Ga2NP (P3m1), at 5 GPa; PET-MAD-S 1.6 (machine-learned potential); average volume per atom 15.0 Å3/atom
BaSrRu2O6 (#225); LDA; near-Fermi-level density of states (DOS, window half-width ≈ 0.2 eV) 0.787 states/eV per atom; spin polarization ratio near the Fermi energy 7.35 %; maximum atom-resolved spin moment 0.586 μ_B
tetragonal BiOCl (#129); GW (G0W0 from PBE); theoretical Eg (direct) 3.756 eV; vs experimental value: smallest direct gap = 3.5 eV (298 K, optical absorption)
BaSrAl8 (#65), +1.6% uniaxial strain along [100], other dimensions held; HSE; theoretical VBM–CBM gap 0.00 eV
InGaN2 (#115); GGA-PBEsol; average volume per atom 13.3 Å3/atom
Ga6PAs5 (#156); PBE0; theoretical VBM–CBM gap 2.15 eV
MgZn3O4 (#38); rigid-ion Morse (force field); average volume per atom 11.8 Å3/atom
AgCuNiSn (#31); MS2; near-Fermi-level density of states (DOS, window half-width ≈ 0.2 eV) 0.434 states/eV per atom
NiCu2Al3 (#42), on the lattice of IrCu2Al3; r²SCAN; average nearest-neighbor distance 2.403 Å; mean distance between the nickel site and the 13 closest atoms 2.782 Å
Ge2As2Te5 (#156), P3m1 order with 14% unlike pairs; MACE-MPA-0 (machine-learned potential) (remark: doubtful: it includes the strain energy of another functional's geometry); energy difference ΔE with respect to the P-3m1 arrangement having 29% dissimilar-atom pairs 5.419 meV per atom
CdMnSeTe (#160); PBE+U (remark: not the ground state); magnetization M 1.25 μ_B/atom
In3Al2As2Sb3 (#160), +2% biaxial strain in the (0001) plane, other dimensions held; PET-OMat-S (machine-learned potential); E_strained − E_unstrained 7.854 meV per atom; avg. in-plane stress (+ = tension) 1.944 GPa
WMoP2I2 (#187); PBE+D3(BJ); formation energy per atom 0.15 eV/atom
Ti2ZnSn (#47); GGA-PBE (remark: doubtful: it includes the strain energy of another functional's geometry); formation energy per atom -0.23 eV/atom
MoB2 (#194), +1.5% uniaxial strain along [1-100]; GGA-PBEsol; average volume per atom 9.1 Å3/atom; vs experimental value: unstrained MoB2 (P6/mmm): volume = 8.14 Å³/atom (diffraction)
B2 IrAl; r²SCAN; νH 0.310; longitudinal sound velocity vl (polycrystalline) 5.441 km s⁻¹; transverse elastic wave velocity in the polycrystal 2.855 km s⁻¹; Debye temperature derived from elastic moduli 400.1 K